First-principles data

HfTaSi (space group Ima2) by r²SCAN -> EPC constant λ 0.372, mean free path of electrons at room temperature 5.305 nm
A15 InNb₃ by r²SCAN -> a-axis length 5.307 Å, volumetric mass density 8.742 g/cm^3, ⟨dNN⟩ 2.732 Å [experimental value: a = 5.303 Å (experimental column of Table I)]
AuAg₂Ge (space group F4̄3m) by r²SCAN -> density of electronic states g(E) within roughly 0.2 eV on either side of the Fermi level 0.199 states/eV per atom, avg. Fermi velocity vF 10.23 10⁵ m/s
zincblende boron phosphide (space group F4̄3m), at 10 GPa by HSE06@PBE -> calculated VBM–CBM gap 1.90 eV [experimental value: BP (F-43m) at ambient pressure: band gap = 2.0 eV (300 K)]
rocksalt lead sulphide, -1.5% biaxial strain in the (001) plane by PBEsol -> V/N 25.0 Å^3/atom [experimental value: unstrained PbS (Fm-3m): volume = 26.15 Å³/atom (diffraction)]
W₂TaN₃ (space group P6̄2m) by WC -> formation energy -0.84 eV atom⁻¹
AlSb (aluminum antimonide), at 6 GPa by PBEsol -> a-axis length 5.984 Å, volumetric mass density 4.611 g/cm^3, ⟨dNN⟩ 2.591 Å, d_min(Sb–first shell) 2.591 Å, largest Sb–ligand distance in the first coordination shell 2.591 Å, volumetric change -8.713 % [experimental value: AlSb (F-43m) at ambient pressure: density = 4.26 g/cm³ (300 K); AlSb (zincblende, F-43m) at ambient pressure: a = 6.136 Å (298 K)]
ZnTe (zinc telluride), at 0.5 GPa by PBEsol -> compression modulus 53 GPa [experimental value: ZnTe (zincblende, F-43m) at ambient pressure: bulk modulus = 51 GPa]